DFT results

Q: What does rev-vdW-DF2 give for Ca2Li2STeF2 [P4mm]?
A: The theoretical energy gap is 1.94 eV.

Task: estimate the HSE06 result for zinc-blende beryllium monosulfide (ε_biax = +1.5% in the (111) plane, all other strains zero).
Answer: theoretical energy gap 4.07 eV
When unstrained BeS (F-43m) is measured, the band gap is 5.5 eV.

Task: estimate the rev-vdW-DF2 result for MoSeTe [Pm] (-1% isotropic strain within the (001) plane).
Answer: theoretical energy gap 0.00 eV

Q: What does LDA give for K2TaBr6 [Fm-3m] (-1.5% biaxial strain in the (001) plane)?
A: The theoretical energy gap is 0.00 eV.

Task: estimate the WC result for V4GaC2As [P-6m2].
Answer: theoretical energy gap 0.00 eV

Task: estimate the WC result for Mg4S2SeTe [P3m1] (+2% biaxial strain in the (0001) plane).
Answer: theoretical energy gap 1.51 eV

Q: What does B3PW91 give for cubic ScPb2TaO6 (under an applied pressure of 6 GPa)?
A: The theoretical energy gap is 4.42 eV.

Task: estimate the HSE06 result for La2NiCuSi4 [Amm2].
Answer: theoretical energy gap 0.00 eV

Q: What does r2SCAN give for Ruddlesden–Popper K2SrTa2O7 (-1% uniaxial strain parallel to [110])?
A: The theoretical energy gap is 2.61 eV.
In the lab, K2SrTa2O7 (I4/mmm) shows an optical gap of 3.8 eV (roughly, at an unstated temperature, by diffuse reflectance, on a powder).

Task: estimate the r2SCAN result for Mn16GaGe [C2/m].
Answer: theoretical energy gap 0.00 eV

Task: estimate the r2SCAN+rVV10 result for Pt10SeS7 [P1].
Answer: theoretical energy gap 0.00 eV

Q: What does HSE06 give for NiCu3Al3 [R3m]?
A: The theoretical energy gap is 0.00 eV.

Q: What does MS-B86bl give for UCoAs2 [P4/nmm]?
A: The theoretical energy gap is 0.00 eV.

Task: estimate the SCAN result for VMo2Si3C6 [P3m1].
Answer: theoretical energy gap 0.00 eV

Task: estimate the BLYP result for BaCaIrZn6 [P3m1].
Answer: theoretical energy gap 0.00 eV

Task: estimate the PBEsol+DMFT result for NbHfSTe3 [P3m1].
Answer: theoretical energy gap 0.00 eV

Q: What does DD-PBE0 give for tantalum(V) fluoride (TaF5) [P4/n] (fixed VF5 cell)?
A: The theoretical energy gap is 10.24 eV.

Q: What does LDA give for TiCo2IrSi5 [P3m1] (+1% biaxial strain in the (0001) plane)?
A: The theoretical energy gap is 0.00 eV.

Q: What does HSE06 give for W2Co2NiRh [C2] (+1.6% isotropic strain within the (001) plane)?
A: The theoretical energy gap is 0.00 eV.

Task: estimate the PBEsol+U result for vacancy-ordered double perovskite Cs2PtBr6 [Fm-3m].
Answer: theoretical energy gap 1.27 eV
In experiments on it, the optical gap is 1.88 eV (powder).

Task: estimate the HSE06 result for MoCr4Zn [F-43m].
Answer: theoretical energy gap 0.00 eV

Task: estimate the HSE06 result for CrMg6 [Fm-3m] (remark: not the ground state).
Answer: theoretical energy gap 0.00 eV

Task: estimate the PBEsol+D3(BJ) result for aurous iodide (AuI) [Cmcm] (remark: doubtful: it relaxed to a cell whose proportions differ from the given one's by over 8%).
Answer: theoretical energy gap 1.10 eV

Task: estimate the HSE06 result for Mo2TaS6 [C2/m].
Answer: theoretical energy gap 0.00 eV